V₂Ru (P3̄m1) / DFT (r2SCAN) / calculated bandgap: 0.00 eV
xenon tetrafluoride (I4/m), strained +1.5% in shear between [001] and [110] / TASK / calculated bandgap: 4.60 eV
V₆C₃B (R3), at the lattice parameters of V₆C₃N / SCAN / calculated bandgap: 0.00 eV
C₈H₉NTe (P1̄) / GW (G₀W₀@r2SCAN) / calculated bandgap: 3.70 eV
Hf₂RuGe (P2₁/m) / HISS / calculated bandgap: 0.00 eV
manganese iodide (C2/m), at the lattice parameters of MnAt₂ / TPSSh / calculated bandgap: 2.87 eV; vs measured: MnI2 (P-3m1): band gap = 4.4 eV (film, 1 layer, scanning tunnelling microscopy and spectroscopy)
FeNi₉Cu₂ (P4/mmm), uniaxial [001] strain of -1.2% / mTASK / calculated bandgap: 0.00 eV
Cd₃BeSe₄ (R3m) / evGW0@PBEsol / calculated bandgap: 1.71 eV
YInAl₂N₄ (C2/m) / DD-r2SCANH / calculated bandgap: 3.25 eV
Cs2Hg2S3 (C2/m) / B1WC / calculated bandgap: 1.52 eV
PtPd₂Al (Fmmm) / hybrid DFT (HSE06) / calculated bandgap: 0.00 eV
Ti3WRu3Co (P4mm) / PBEsol+DMFT / calculated bandgap: 0.00 eV
C4H20Cl6Ir2O6 (P-1), -1.5% uniaxial strain along [100] / HSE12 / calculated bandgap: 4.23 eV
NaLiGeTeO6 (R3) / PBE0 / calculated bandgap: 5.94 eV
MnFeS2 (P-4m2), -1% biaxial strain in the (001) plane / TM (remark: not the ground state; doubtful) / calculated bandgap: 0.00 eV
InGa₂Al₃As₆ (P3m1) / optB86b-vdW / calculated bandgap: 0.24 eV